{"formula": "ordered Ta0.25Nb0.75Ru", "sg": "Cmmm, #65", "xc": "PET-MAD-S 1.6 (machine-learned potential)", "wavenumber of the lowest-lying optical phonon at the Brillouin zone centre (negative if imaginary) [cm^-1]": 81.60}
{"formula": "ordered Zr0.75Ti0.25N", "sg": "P4/mmm, #123", "case": "neutral vacancy on the Zr sublattice (V_Zr) (site 2 of 2), (001)-oriented, in-plane biaxial strain of +0.75%, supercell size 32 atoms", "xc": "DFT (PBE)", "mean radial displacement of the defect's first coordination shell (positive outward) [angstrom]": 0.050, "maximum host-atom displacement Δr_max [angstrom]": 0.199}
{"formula": "theta-Al2O3", "sg": "C2/m", "case": "(001) surface, 22.0 Å film", "xc": "DFT (LDA)", "calculated direct band gap [eV]": 2.678, "experiment": "bulk Al2O3 (R-3c): band gap 9.57 eV (at an unstated temperature, by vacuum ultraviolet spectroscopy)"}
{"formula": "SSe3TaW", "sg": "P3m1, #156", "case": "neutral vacancy on the S sublattice (V_S), 24-atom supercell, elemental reference states", "xc": "SevenNet-0 (machine-learned potential)", "remark": "doubtful: it includes the strain energy of another functional's geometry", "E_form [eV]": 2.9}
{"formula": "BiIn", "sg": "P4/nmm, #129", "xc": "DFT (PBEsol)", "cell parameter a [angstrom]": 4.873, "c [angstrom]": 4.910, "mass per unit volume [g/cm³]": 9.223, "mean nearest-neighbour distance [angstrom]": 3.103, "shortest interatomic distance [angstrom]": 3.103, "experiment": "a = 5, c = 4.77 Å (PH4I type (B10))"}
{"formula": "ordered Mg0.375Zn0.625O", "sg": "Imm2, #44", "xc": "HSE06@PBE", "calculated largest eigenvalue gap in the neighborhood of the Fermi level [eV]": 3.326, "calculated E_LUMO − E_HOMO [eV]": 3.326}
{"formula": "SnGe3", "sg": "P63mc", "case": "In substituting for Ge (next to 3 Ge and 1 Sn), 1 in 24", "xc": "PBE+D3(BJ)", "remark": "doubtful: it includes the strain energy of another functional's geometry", "substitution energy E_sub [eV]": 0.3}
{"formula": "wurtzite ZnO", "sg": "P63mc", "case": "(11-20) surface, 8.2 Å film", "xc": "DFT (PBE)", "electron affinity [eV]": 4.8, "experiment": "electron affinity 4.38 eV ((11-20) face)"}
{"formula": "BiSbSeTe2", "sg": "Pm, #6", "case": "ultrathin sheet, 1L", "xc": "HSE06@PBE", "calculated band gap [eV]": 1.0}
{"formula": "TaMo2", "sg": "Fmmm", "case": "(100) surface, 9.5 Å film", "xc": "WC", "electronic density of states near the Fermi level (within about 0.2 eV) [states/eV per atom]": 1.030}
{"formula": "CoNi3", "sg": "P63/mmc", "case": "(0001) surface, 8.0 Å film", "xc": "DFT (PBEsol)", "E_surf [J/m2]": 2.3}
{"formula": "ordered Ga0.5Al0.5As0.5Sb0.5", "sg": "P3m1, #156", "case": "(11-20) slab, 8.5 Å slab", "xc": "PBE+D3", "remark": "doubtful: it includes the strain energy of another functional's geometry", "E_surf [J/m2]": 0.6}